In the lab, bulk IrSbAs (phase not stated) shows a band gap of 0.4 eV (ceramic, approximate thermal gap, sintered sample, data up to 800 K, resistivity versus temperature). We ran LDA on the (001) surface of IrSbAs (space group P21/c) (11.7 Å film) and found that its calculated energy gap is 0.00 eV.

We ran RS-DDH on SbVO4 (space group I41/a) and found that its calculated energy gap is 2.25 eV.

When Sr3Ta2O8 (space group R-3m) is calculated with evGW0@r2SCAN, the calculated energy gap is 6.07 eV.

We ran HSE06 on Au2Ba4O (space group I4/mmm, tetragonal) and found that its calculated energy gap is 0.00 eV.

Measurements on ZnCaOS (P63mc) find an optical gap of 4.5 eV (the peak of the host exciton's band, not its onset, at 10 K, by luminescence excitation spectroscopy, on a powder). We ran HSE06 on ZnCaOS(11-20) surface (space group P63mc, hexagonal) (5.6-Å-thick slab) and found that its calculated energy gap is 3.76 eV.

We ran HISS on a (001)-oriented film of Ti5O2 (~8 Å thick, outermost Ti replaced by Zr) and found that its calculated energy gap is 0.00 eV.

We ran HISS on Ca2BaP2 (space group P-3m1, trigonal) and found that its calculated energy gap is 2.41 eV.

When Na2PdZnO4 (space group P2/m) is calculated with GW (G₀W₀@HSE06), the calculated energy gap is 2.69 eV.

When MgNi5AsP (space group C2/c) is calculated with LDA, the calculated energy gap is 0.00 eV.

When Ga3NiSc3Ge2(10-10) surface (space group P-62m, hexagonal) (22.9-Å-thick slab) is calculated with HSE06, the calculated energy gap is 0.00 eV.

When a 2D form of ordered SnS0.5Se0.5 (space group Pmc21, orthorhombic) (layer count 3) is calculated with r2SCAN+rVV10, the calculated energy gap is 0.94 eV.

When ordered Ga0.2Al0.8N (space group I4/m, tetragonal) is calculated with revPBE0, the calculated energy gap is 5.65 eV.

When BiSnAu (space group P3m1, trigonal) is calculated with r2SCAN-L, the calculated energy gap is 0.00 eV.

We ran HSE06 on ordered Rb2S0.5Se0.5(101) surface (space group P4/mmm, tetragonal) (9.0-Å-thick slab) and found that its calculated energy gap is 2.49 eV.

When AlGa3BAs5(010) surface (space group Cm, monoclinic) (3.9-Å-thick slab) is calculated with sX-LDA, the calculated energy gap is 2.01 eV.

When AlFe3Si2(110) surface (space group P4/mmm, tetragonal) (3.9-Å-thick slab) is calculated with r2SCAN, the calculated energy gap is 0.00 eV.

When AlZnAg2Y4 (space group R-3m, rhombohedral) is calculated with HSE06, the calculated energy gap is 0.00 eV.

We ran PBEsol on Rb2TeAt6(101) surface (space group I4/m, tetragonal) (6.7-Å-thick slab) and found that its calculated energy gap is 1.12 eV.

When the (101) surface of Rh2CoAl3 (space group P4/mmm) (11.1 Å film) is calculated with r2SCAN, the calculated energy gap is 0.00 eV.

When ordered Ga0.4Al0.6As(010) surface (space group Cm, monoclinic) (4.0-Å-thick slab) is calculated with r2SCAN, the calculated energy gap is 2.14 eV.

We ran HSE06 on Bi2Ca2SbPO8 (space group Cm, monoclinic) and found that its calculated energy gap is 3.17 eV.

When MgBaO2(100) surface (space group P4/nmm, tetragonal) (11.8-Å-thick slab) is calculated with HSE06, the calculated energy gap is 3.84 eV.

When Ba4TeI4 (space group C2/m, monoclinic) is calculated with HSEsol, the calculated energy gap is 0.00 eV.

When HfSi4Ge2C7 (space group Cm) is calculated with evGW@r2SCAN, the calculated energy gap is 1.91 eV.

When V4MgS8(001) surface (space group F-43m, cubic) (9.7-Å-thick slab) is calculated with HLE16 (remark: doubtful: so small a gap may close between the k-points), the calculated energy gap is 0.07 eV.

We ran r2SCAN on ordered Sn0.5Ge0.25Si0.25(10-10) surface (space group P-3m1, trigonal) (3.7-Å-thick slab passivated with hydrogen) and found that its calculated energy gap is 0.62 eV.

We ran HSE06 on Y3As2PO12 (space group C222, orthorhombic) and found that its calculated energy gap is 5.93 eV.

We ran MS2 on SnGe2Si2C (space group Cm, monoclinic) and found that its calculated energy gap is 0.00 eV.

We ran HSEsol on a (11-20) film of Cs4KH5 (about 9 Å thick (on the ordered crystal's own axes), with Li for the outermost Cs) and found that its calculated energy gap is 3.85 eV.

When Sn4Ni2PtPd (space group P4mm, tetragonal) is calculated with PBEsol, the calculated energy gap is 0.00 eV.

When Pd2MgSr(11-20) surface (space group R-3m, rhombohedral) (6.8-Å-thick slab) is calculated with r2SCAN+rVV10, the calculated energy gap is 0.00 eV.

When AuCsSe3(100) surface (space group C2/c, monoclinic) (9.1-Å-thick slab) is calculated with PBEsol, the calculated energy gap is 0.97 eV.